Computed values

Calculations on Sr3SiS in Imma with DFT-LDA (remark: doubtful: it includes the strain energy of another functional's geometry) yield an E<sub>f</sub> of -1.04 eV per atom.
With optPBE-vdW, we obtain for a neutral Rb vacancy in RbTlO in C2/m (36-atom cell) a theoretical max. energy gap near E<sub>F</sub> of 1.329 eV and a theoretical energy separation between the highest filled and lowest empty states of 0.000 eV.
Calculations on a neutral native selenium interstitial (Se<sub>i</sub>) in LaAgSeTe in R-3m, #166 (32-atom cell, from the pure elements) with r²SCAN+D4 yield an E<sub>form</sub> of 0.50 eV.
With DFT (PBEsol), we obtain for Se substituting for F (2-fold site) in Rb2CrF5 in P4/mmm (1 in 20) (remark: doubtful) a total spin magnetic moment of the cell of 0.266 μB and a highest spin moment of any atom of 2.454 μB.
Measurements on VO2 (P42/mnm) find a volume of 9.77 Å³/atom (diffraction). Calculations on rutile vanadium dioxide with MACE-MPA-0 (machine-learned potential) yield a volume of 10.3 Å^3/atom.
With MS2, we obtain for magnesium silicide in P-62m, #189 a density of states within about 0.4 eV of the Fermi energy of 0.204 states/eV per atom.
With TASK, we obtain for BaMgAsF (100) in P4/nmm, #129 (13.1 Å film) a theoretical E<sub>g</sub>^dir of 2.814 eV.
Calculations on the (100) facet of V-Pd compound V<sub>4</sub>Pd in Fmmm, #69 (7.7 Å film) with r2SCAN meta-GGA yield a surface energy σ of 2.53 J/m2.
With DFT (PBEsol), we obtain for the (001) facet of Sr-Au-Sn compound Sr<sub>3</sub>Au<sub>2</sub>Sn<sub>2</sub> in C2/m, #12 (22.7 Å film) a work function φ of 3.31 eV.
With DFT (PBEsol), we obtain for a (11-20) film of Hf4Sb2AsP (about 8 Å thick, with N for the outermost P) a work function φ of 3.92 eV.
Calculations on a neutral sulfur-on-tungsten antisite (S<sub>W</sub>) (site 2 of 3) in W<sub>3</sub>MoS<sub>2</sub>Te<sub>6</sub> in Pmm2, #25 (48-atom cell) with r²SCAN+rVV10 yield a mean radial displacement of the defect's first coordination shell (positive outward) of 0.138 angstrom and a largest displacement of a host atom of 0.204 angstrom.
Calculations on the aluminum hafnium niobium oxide AlHfNbO<sub>6</sub> in P4<sub>2</sub>nm, #102 with HLE17 yield a theoretical max. energy gap near E<sub>F</sub> of 2.704 eV and a theoretical energy separation between the highest filled and lowest empty states of 2.704 eV.
Calculations on Mn6Co5Pt in Immm with DFT (PBEsol) yield a volume of 11.7 Å^3/atom.
In the lab, bulk Ba2Cu2Cd2S5 (C2/m) shows a band gap of 2.21 eV (UV-vis diffuse reflectance). With HSE06 hybrid DFT, we obtain for the (100) facet of barium copper cadmium sulfide Ba<sub>2</sub>Cu<sub>2</sub>Cd<sub>2</sub>S<sub>5</sub> in C2/m, #12 (19.9 Å film) a theoretical E<sub>g</sub>^dir of 2.208 eV.
Calculations on BaSr5O6 in C2/m with HSE06 hybrid DFT yield a theoretical max. energy gap near E<sub>F</sub> of 4.448 eV and a theoretical energy separation between the highest filled and lowest empty states of 4.448 eV.
Calculations on EuAgCuGe2 in F222 with DFT (PBEsol) yield an a-axis lattice constant of 5.936 angstrom, a b lattice parameter of 5.956 angstrom, a lattice parameter c of 10.51 angstrom, a calculated density of 8.380 g cm⁻³, a mean NN distance of 2.632 angstrom and a mean Eu–neighbor distance (16 nearest neighbors) of 3.290 angstrom.
With DFT (PBEsol), we obtain for BaInP in Pnma a volume of 29.2 Å^3/atom.
Calculations on iridium on the germanium site (Ir<sub>Ge</sub>) in thortveitite-type scandium pyrogermanate (1 in 6) with DD-r²SCANH (remark: doubtful) yield a theoretical max. energy gap near E<sub>F</sub> of 3.811 eV.
Calculations on Pb<sub>2</sub>CdS<sub>2</sub>Se in I4/mmm, #139 with DFT (PBEsol) yield an E<sub>f</sub> of -0.52 eV per atom.
Calculations on the (100) surface of Pt5Au4 in I4/mmm (8.5 Å film) with MACE-MPA-0 (machine-learned potential) yield a surface energy σ of 1.50 J/m2.
With DFT (PBEsol), we obtain for the (10-10) facet of U-Cu-Ga compound UCuGa in P6<sub>3</sub>/mmc, #194 (11.9 Å film) a magnetic moment of 0.86 Bohr magnetons per atom.
Calculations on germanium on the indium site (Ge<sub>In</sub>) (site 2 of 2) in iridium indium oxide IrIn<sub>8</sub>O<sub>8</sub> in I4/mmm, #139 (1 in 16) with r2SCAN meta-GGA yield an a-axis lattice constant of 7.191 angstrom, a lattice parameter c of 10.25 angstrom, a mean distance between the dopant and its 4 nearest neighbours of 2.025 angstrom and a lattice volume change on a per-atom basis of -1.865 %.
Calculations on gallium on the cobalt site (Ga<sub>Co</sub>) in C15 TiCo<sub>2</sub> in Fd-3m, #227 (6.25% Ga) with MGGAC yield a density of states within about 0.4 eV of the Fermi energy of 1.274 states/eV per atom.
With r2SCAN meta-GGA, we obtain for Pb4STe3 in C2/m a smallest interatomic separation of 3.054 angstrom.